Crystal & Space group & Case & expt. & Method & Remark & Result \\
\hline
TaNbS3Se & P3m1 & - & - & DFT (LDA) & doubtful: it includes the strain energy of another functional's geometry & heat of formation -1.14 eV/atom \\
hexagonal Gd2O3 & P-3m1 & -1% biaxial strain in the (0001) plane & - & LDA (VWN) & - & maximum site-projected spin moment 6.873 μ_B \\
orthorhombic CsPbBr3 & Pnma & - & - & DFT (LDA) & doubtful: it includes the strain energy of another functional's geometry & heat of formation -1.56 eV/atom \\
monoclinic P$_{2}$W & C2/m & - & a = 8.49, b = 3.162, c = 7.456 Å (alpha, monoclinic OsGe2-type, single crystal, single-crystal X-ray diffraction, on the paper's own axes), density = 9.3 g/cm³ (α) & DFT-PBEsol & - & length of lattice vector a 8.462 Å; b-axis length 3.150 Å; cell length c 7.452 Å; D$_{calc}$ 9.420 g cm⁻³; mean NN distance 2.379 Å; lattice angle β of the conventional cell 119.2 degrees \\
monoclinic Ba$_{2}$CaO$_{9}$V$_{3}$ & C2/m & - & - & PBE+U & - & length of lattice vector a 9.925 Å; b-axis length 5.723 Å; cell length c 14.62 Å; lattice angle β of the conventional cell 101.1 degrees \\
WMo2VSe8 & P-6m2 & +1.5% biaxial strain in the (0001) plane & - & r2SCAN+rVV10 & - & net magnetization 0.08 μB/atom \\
rhombohedral GeSc$_{2}$Te$_{4}$ & R$\bar{3}$m & - & - & DFT (LDA) & - & mean density of states in a window of roughly ±0.2 eV centred on E$_{F}$ 1.002 states/eV per atom \\
orthorhombic Ge$_{4}$SiSn$_{3}$ & Amm2 & ε = +1.6% along [001], all other strain components zero & - & GFN1-xTB (tight binding) & - & elastic strain energy 1.542 meV/atom; uniaxial stress (+ tensile, − compressive) 1.182 GPa \\
orthorhombic C$_{4}$GeSi$_{3}$ & Amm2 & - & - & PET-MAD-S 1.6 (machine-learned potential) & - & heat of formation -0.16 eV/atom \\
rhombohedral CoPdSi$_{4}$ & R$\bar{3}$m & ε = -3% along [0001], all other strain components zero & - & rSCAN & - & calculated E$_{g}$ 0.00 eV \\
BaPd2PAs & P4mm & - & - & BLYP & - & mean density of states in a window of roughly ±0.2 eV centred on E$_{F}$ 0.307 states/eV per atom \\
tetragonal HfO$_{9}$Sr$_{3}$Ti$_{2}$ & P4/mmm & - & - & SevenNet-l3i5 (machine-learned potential) & - & mean atomic volume 13.0 Å3/atom \\
tetragonal O$_{5}$Sb$_{2}$ & I4/mmm & - & - & RPBE & - & mean density of states in a window of roughly ±0.2 eV centred on E$_{F}$ 0.316 states/eV per atom \\
GaBNP & P3m1 & on the lattice of AlBNP & - & DFT-PBE & - & calculated smallest direct gap 0.549 eV \\
rhombohedral Cl$_{6}$CrK$_{3}$Na & R$\bar{3}$m & - & - & SCAN & - & mean density of states in a window of roughly ±0.4 eV centred on E$_{F}$ 0.241 states/eV per atom; spin polarization near E$_{F}$ 100 %; maximum site-projected spin moment 3.766 μ_B \\
tetragonal O$_{6}$PbSrTi$_{2}$ & P4/mmm & - & Pb0.5Sr0.5TiO3 (alloy): optical gap = 3.55 eV (film) & DFT-PBE & - & calculated E$_{g}$ 1.93 eV \\
Sn3GeO8 & Pmmm & +1.5% shear strain between [001] and [010] & - & PBE0@PBE & - & calculated E$_{g}$ 2.85 eV \\
orthorhombic BaCsI$_{3}$ & Pnma & - & - & DFT-PBEsol & - & mean atomic volume 48.2 Å3/atom \\
W3MoCrN5 & P3m1 & - & - & SevenNet-l3i5 (machine-learned potential) & - & arithmetic mean of the Voigt and Reuss shear moduli 74.37 GPa; VRH Young's modulus 208.4 GPa; second-order elastic constant C$_{11}$ 500.0 GPa; second-order elastic constant C$_{12}$ 313.8 GPa; second-order elastic constant C$_{13}$ 221.7 GPa; second-order elastic constant C$_{33}$ 662.0 GPa \\
orthorhombic B$_{3}$N$_{4}$Sc & Pmm2 & - & - & DFT (LDA) & - & mean density of states in a window of roughly ±0.2 eV centred on E$_{F}$ 0.174 states/eV per atom \\
CrOCl & - & sheet & - & DFT-PBEsol & - & length of lattice vector a 3.162 Å; b-axis length 3.836 Å; mean NN distance 2.080 Å; thickness between the outermost atoms 5.043 Å; minimum first-shell coordination distance d$_{min}$ of O 1.967 Å; longest O bond length in the first coordination shell 2.016 Å \\
rhombohedral Al$_{4}$Mo$_{2}$NiRh & R$\bar{3}$m & - & - & DFT-PBE & - & heat of formation -0.30 eV/atom \\
Sb$_{2}$Se$_{3}$ & - & 2D sheet, under an in-plane biaxial strain of +2% & - & DFT-PBE & - & valence band maximum below the vacuum level 5.27 eV \\
orthorhombic N$_{2}$OTi$_{2}$ & Cmc2$_{1}$ & ε = +1.5% along [100], all other strain components zero & - & DFT-PBE & doubtful: the k-points may have missed a band edge, or a crossing of bands & electron band mass 0.97 m0 \\